As measured, unstrained SiC (R3m) has a volume of 10.33 Å³/atom (diffraction). At the non-SCC DFTB (tight binding) level, trigonal SiC [P3m1] (ε_[11-20] = +1.5%, uniaxial) shows a volume of 10.7 Å³ per atom.